DFT results

Calculations on SbAsTe3 (space group P21/m) with PET-OMat-S+D3(BJ) (machine-learned potential) yield a mean atomic volume of 31 Å^3/atom.
With HSE06+D3, we obtain for trigonal HfPt2S2Se4 (space group #156) (-2.4% equibiaxial strain in (0001)) a mean atomic volume of 22 Å^3/atom.
In the lab, CH4N2S (Pnma) shows a volume of 11.27 Å³/atom (diffraction). Calculations on paraelectric thiourea (CH4N2S) with rVV10 yield a mean atomic volume of 11 Å^3/atom.
Experiment gives Ti2Co (Fd-3m) a volume of 12.70 Å³/atom (diffraction). With PBEsol, we obtain for tetragonal Ti2Co (space group #139) a mean atomic volume of 14 Å^3/atom.
Calculations on hexagonal ZrRhGa (space group #194) with HSE06 yield a mean atomic volume of 16 Å^3/atom.
With PBEsol, we obtain for Hg2BeSeTe2 (space group P3m1) a mean atomic volume of 29 Å^3/atom.
With PET-OMAD-S (machine-learned potential), we obtain for tetragonal IrRh6Cd (space group #123) a mean atomic volume of 14 Å^3/atom.
With r²SCAN, we obtain for orthorhombic Ti2ZnO (space group #63) a mean atomic volume of 12 Å^3/atom.
With PET-OMat-S (machine-learned potential), we obtain for MnGe2SeTe2 (space group Immm) (remark: not the ground state) a mean atomic volume of 25 Å^3/atom.
With MACE-MPA-0+D3(BJ) (machine-learned potential), we obtain for GeH3BCl5NSi (space group P21/m) a mean atomic volume of 19 Å^3/atom.
Calculations on orthorhombic Mn2Co3Si (space group #65) (-3% equibiaxial strain in (001)) with PBEsol yield a mean atomic volume of 11 Å^3/atom.
Calculations on cubic Ag3TlZrS4 (space group #215) (+0.5% equibiaxial strain in (001)) with SevenNet-l3i5 (machine-learned potential) yield a mean atomic volume of 29 Å^3/atom.
With PBEsol, we obtain for cubic In4Sn4Bi3Sb (space group #215) (under 0.5 GPa pressure) a mean atomic volume of 32 Å^3/atom.
Calculations on orthorhombic La3LuBiSb3 (space group #38) (-0.75% equibiaxial strain in (001)) with PET-OMAD-S (machine-learned potential) (remark: doubtful: it relaxed to a cell whose proportions differ from the given one's by over 8%) yield a mean atomic volume of 33 Å^3/atom.
Calculations on Ruddlesden–Popper Sr4Cr3O10 (+1.6% equibiaxial strain in (001)) with r²SCAN (remark: not the ground state) yield a mean atomic volume of 12 Å^3/atom.
With r²SCAN, we obtain for rhombohedral Co4ZnSi3 (space group #146) a mean atomic volume of 11 Å^3/atom.
With PBEsol, we obtain for Al7P2As3Sb2 (space group R3m) a mean atomic volume of 24 Å^3/atom.
With EAM (force field), we obtain for tetragonal Co3Pd2 (space group #123) a mean atomic volume of 13 Å^3/atom.
With PBEsol, we obtain for tetragonal SrAg2S2 (space group #141) (+1.5% [100] uniaxial strain) a mean atomic volume of 23 Å^3/atom.
Calculations on hexagonal HfNiGa (space group #189) (-1.5% equibiaxial strain in (0001)) with PET-OMat-S (machine-learned potential) yield a mean atomic volume of 15 Å^3/atom.
In experiments on unstrained SO3 (P21/c), the volume is 13.78 Å³/atom (diffraction). Calculations on SO3 (space group P21/c) (+1% uniaxial strain along [001]) with r2SCAN+D3(BJ) yield a mean atomic volume of 13 Å^3/atom.
As measured, V2O5 (Pmmn) has a volume of 12.91 Å³/atom (diffraction). With PBEsol, we obtain for high-pressure delta-vanadia a mean atomic volume of 10 Å^3/atom.
With r2SCAN+rVV10, we obtain for cubic VGaF3 (space group #221) (-1% equibiaxial strain in (001)) a mean atomic volume of 14 Å^3/atom.
Calculations on rhombohedral Mg2Sn5S5Se2 (space group #160) with PBEsol yield a mean atomic volume of 23 Å^3/atom.
Experiment gives ZnWO4 (P2/c) a volume of 11.07 Å³/atom (293 K, diffraction). Calculations on triclinic zinc tungstate (space group #1) with r²SCAN yield a mean atomic volume of 12 Å^3/atom.
Calculations on tetragonal RhCo2Ni9 (space group #123) with r²SCAN yield a mean atomic volume of 11 Å^3/atom.
Calculations on monoclinic Hg3Zn2Se5 (space group #8) (+2% [100] uniaxial strain) with vdW-DF2 yield a mean atomic volume of 31 Å^3/atom.
Calculations on In2Si2S5O (space group Cm) with HSE06 yield a mean atomic volume of 20 Å^3/atom.
With r²SCAN, we obtain for tetragonal W3Si2 (space group #127) (-1% equibiaxial strain in (001)) a mean atomic volume of 14 Å^3/atom.
Calculations on orthorhombic nitrogen (space group #71) (under 1.5 GPa pressure) with rev-vdW-DF2 yield a mean atomic volume of 17 Å^3/atom.
Calculations on tetragonal Al2GaP2As (space group #107) (+0.5% equibiaxial strain in (110)) with GFN1-xTB (tight binding) yield a mean atomic volume of 18 Å^3/atom.
In the lab, unstrained C6I6 (P21/c) shows a volume of 25.07 Å³/atom (100 K, diffraction). With r2SCAN+D3(BJ)-ATM, we obtain for C6I6 (space group P21/c) (-2.25% biaxial strain in the (001) plane) a mean atomic volume of 25 Å^3/atom.